First-principles data

Formula  Symmetry  Case  Functional  Remark  Result  experiment
Ca4VO6  R-3c  -  PBE+U  -  magnetic moment 0.0 μB/atom  -
ferroelectric lithium tantalate  R3c  (11-20)-plane biaxial strain: -1.2%  DFT (LDA)  -  volume 10 Å³/atom  unstrained LiTaO3 (R3c): volume = 10.57 Å³/atom (293 K, diffraction)
tetragonal rutile vanadium dioxide  -  -1.2% uniaxial strain parallel to [001]  DFT-PBE  -  mean transverse strain 0.355 %  -
WC-type molybdenum phosphide  -  +3.6% uniaxial strain parallel to [11-20]  PET-OMat-S (machine-learned potential)  -  volume 15 Å³/atom  unstrained MoP (P-6m2): volume = 14.35 Å³/atom (diffraction)
Ge2SbAsTe5  P3m1  (0001)-plane biaxial strain: +1.6%  rev-vdW-DF2  -  lattice constant a 4.280 Å; lattice constant c 16.61 Å; density 6.174 g/cm³; mean distance to the nearest neighbour 2.976 Å; shortest distance from Sb to its first shell of neighbours 3.022 Å; longest distance from Sb to its first shell of neighbours 3.188 Å  -
Au2In  P63/mmc  under an applied pressure of 10 GPa  DFT-r2SCAN  -  volume 18 Å³/atom  -
TiSeTe  R3m  -  rev-vdW-DF2  -  formation energy -0.8 eV/atom  -
CrMnO4  Cmmm  at 5 GPa  DFT-r2SCAN  -  density of states within about 0.2 eV of the Fermi level 0.203 states/eV per atom; spin polarisation near the Fermi level -98.58 %; largest spin moment on one atom 2.597 μB  -
rock-salt InN  Fm-3m  -  DFT-PBE  -  bulk modulus 160 GPa  bulk modulus = 163 GPa (rock-salt, high-pressure phase, zero-pressure value, energy-dispersive XRD)
ordered Ge0.125Si0.875C  P3m1  under uniaxial strain of +1.5% in the [0001] direction, other dimensions fixed  HSE06@PBE  -  calculated band gap 2.8 eV  -
CuAl2  P-3m1  on the lattice of NiAl2  PET-OMat-S (machine-learned potential)  -  lowest optical phonon at the zone centre (negative if imaginary) 163.8 cm⁻¹  -
In2GeSnO7  Cm  -  DFT-PBE  -  calculated smallest direct gap 1.656 eV  -
strontium copper tungstate  I4/m  +1.5% uniaxial strain parallel to [100]  SevenNet-0 (machine-learned potential)  -  volume 13 Å³/atom  unstrained Sr2CuWO6 (I4/m): volume = 12.40 Å³/atom (diffraction)
Bi2Te3  R-3m  -1.5% biaxial strain in the (0001) plane  DFT (LDA)  doubtful: the gap is so narrow that the bands may be inverted  electron effective mass 0.08 m_e  unstrained Bi2Te3 (tetradymite, R-3m): electron mass = 0.58 m_e (density-of-states)
HfMoSi4  Cmme  with the lattice vectors of WMoSi4  optB88-vdW  doubtful  density of states within about 0.4 eV of the Fermi level 0.304 states/eV per atom  -
MgMnSeTe  Pmm2  -  DFT-PBEsol  -  magnetic moment 0.0 μB/atom  -
strontium titanate  Pm-3m  under an applied pressure of 20 GPa  DFT-PBEsol  without LO-TO splitting  highest zone-center phonon 650 cm-1  SrTiO3 (cubic perovskite, Pm-3m) at ambient pressure: highest zone-centre phonon = 546.1 cm⁻¹ (single crystal, 300 K, FTIR reflectivity)
magnesium orthostannate  Pbam  -  DFT-r2SCAN  -  calculated band gap 3.7 eV  -
platinum diantimonide  Pa-3  with the lattice vectors of AuSb2  DFT (LDA)  without LO-TO splitting  highest zone-center phonon 171 cm-1  unstrained PtSb2 (Pa-3): highest zone-centre phonon = 202 cm⁻¹ (single crystal, 295 K, far-infrared reflectivity)
GeBi2STe3  -  sheet  DFT-PBE  doubtful  electron affinity 4.3 eV  -
NiFe  Cm  (001) in-plane biaxial strain of +2%, no out-of-plane cell relaxation  DFT-PBE  -  calculated band gap 0.0 eV  -
TiRuIrAl  P4mm  -  DFT-PBE  -  lowest optical phonon at the zone centre (negative if imaginary) 138.0 cm⁻¹  -
ScSn3As4  Pm-3m  -  DFT-PBE  -  volume 24 Å³/atom  -
LaYAl2O6  Fm-3m  -  MACE-MPA-0 (machine-learned potential)  -  bulk modulus 197 GPa  -